DFT results

Experiment gives Li2MgMn3O8 (P4332) a net moment of 0.643 μB/atom (roughly, at 1.8 K, by magnetisation measurements, on a polycrystal).
Q: What does HSE06 give for Li2MgMn3O8 (R-3m)?
A: The magnetic moment is 0.64 μB per atom.

Q: What does r²SCAN+D4 give for B2 ErZn (+1% axial strain in the [110] direction)?
A: The cell volume per atom is 21.8 Å³/atom.